Simulation summary

Crystal; Symmetry; System; Method; Remark; Result; experiment
GeLiP; R3m; -; rev-vdW-DF2; -; calculated smallest direct gap 1.44 eV; -
KV2O4; Pnma; -; r2SCAN+U; -; "calculated density 4.44 g cm⁻³; energy relative to competing phases 103 meV atom⁻¹; D(EF) 0.21 per eV per atom"; -
β1-NiZn; -; -; DFT-r2SCAN; -; volume per atom 12 Å³ per atom; volume = 12.19 Å³/atom (diffraction)
CInNb2 MAX phase; -; wavelength: 633, thickness: 10; r2SCAN, from the optical spectrum; -; free-carrier plasma energy 4.24 eV; -
V2ReRh9; R3m; -; DFT-r2SCAN; -; "calculated density 12.37 g cm⁻³; cohesive energy (E_coh) 5.81 eV atom⁻¹; D(EF) 0.72 per eV per atom"; -
LiCu3S2; Ibam; -; r2SCAN+rVV10; -; bulk modulus K 52 GPa; -
La2IrAu; Pmc21; -; DFT-r2SCAN; -; "calculated density 10.66 g cm⁻³; energy relative to competing phases 5 meV atom⁻¹; cohesive energy (E_coh) 5.49 eV atom⁻¹; D(EF) 0.72 per eV per atom"; -
Fe9Si; Cmmm; -; DFT-PBE; -; "maximum on-site magnetic moment 2.39 μ_B; magnetisation μ0M 1.89 T; absolute DOS spin polarization at EF 7 %; min(E_non-FM) − EFM 42 meV per magnetic atom"; -
Cl6FeMn2; P42/mnm; -; a study of an altermagnet's splitting in HSE06 (with r2SCAN+U+rVV10's k-mesh correction); from a coarse k-mesh; average altermagnetic splitting ⟨ΔE⟩ from HSE06 0.105 eV; -
HTbTe; P-6m2; -; r2SCAN+rVV10; -; "modulus of rigidity (G) 59 GPa; modulus of elasticity in tension 142 GPa"; -
K2O4S; P63mc; -; DFT-PBE; -; "calculated density 2.28 g cm⁻³; energy relative to competing phases 28 meV atom⁻¹; cohesive energy (E_coh) 4.31 eV atom⁻¹"; K2O4S (arcanite, Pnma): density = 2.661 g/cm³ (at STP)
Cl2H3NS2; P1; -; r2SCAN+D4; -; "calculated density 1.76 g cm⁻³; energy relative to competing phases 123 meV atom⁻¹"; -
BeMn3O4; I-42m; -; r2SCAN+U; -; calculated band gap 1.5 eV; -
PbPdPt8; I4/mmm; -; DFT-r2SCAN; -; "calculated density 19.48 g cm⁻³; energy relative to competing phases 22 meV atom⁻¹; cohesive energy (E_coh) 5.30 eV atom⁻¹; D(EF) 1.09 per eV per atom"; -
Sr3NiCmO6; R-3c; -; DFT-r2SCAN; -; volume per atom 14 Å³ per atom; -
Ni2O8Te3; C2/c; -; r2SCAN+rVV10; -; "calculated density 5.83 g cm⁻³; energy relative to competing phases -29 meV atom⁻¹; cohesive energy (E_coh) 4.27 eV atom⁻¹"; -
I3LiMn; R3c; -; r2SCAN+U+rVV10; -; net spin moment 0.0 μB/atom; -
MgNiSn; P42/mnm; -; DFT-r2SCAN; -; volume per atom 18 Å³ per atom; -
As2Cs3Li3; R-3m; -; DFT-HSE06; -; calculated smallest direct gap 2.08 eV; -
vacancy-ordered double perovskite Cs2PtBr6; Fm-3m; -; HSEsol; -; volume per atom 34 Å³ per atom; -
LaAlF6; R-3m; -; r2SCAN0; -; volume per atom 11 Å³ per atom; -
Na2OSb2Ti2; I4/mmm; -; DFT-r2SCAN; -; formation energy per atom -1.3 eV atom⁻¹; -
Co3Ga2Ge; Cmmm; -; DFT-r2SCAN; -; net spin moment 0.0 μB/atom; -
BiMgO6PdRb; P312; -; PBEsol, at 300 K with vibrations; -; finite-temperature volume V at 300 K (DFT-PBEsol, vibrations included) 17.34 Å³ per atom; -
Au3IrZn4; I4/mmm; -; DFT-r2SCAN; -; bulk modulus K 160 GPa; -
CrF6PdTl; F-43m; -; r2SCAN+U fit to orders, mean field; -; mean-field Curie temperature from energy mapping 224 K; -
AuC4K3Pt; P63mc; -; DFT-r2SCAN; -; "modulus of rigidity (G) 16 GPa; modulus of elasticity in tension 41 GPa"; -
NaTlS; P4/nmm; -; r2SCAN+rVV10; -; calculated band gap 1.6 eV; -
NaO6PrTc2; Pmn21; -; r2SCANh; -; formation energy per atom -2.3 eV atom⁻¹; -
ISbTe; C2/m; -; r2SCANh; -; volume per atom 38 Å³ per atom; volume = 34.63 Å³/atom (diffraction)
Mn3Rh4Sb; I4/mmm; -; DFT-r2SCAN; -; net spin moment 1.8 μB/atom; -
Na2P2Pd; P21/c; -; r2SCAN+rVV10; -; formation energy per atom -0.6 eV atom⁻¹; -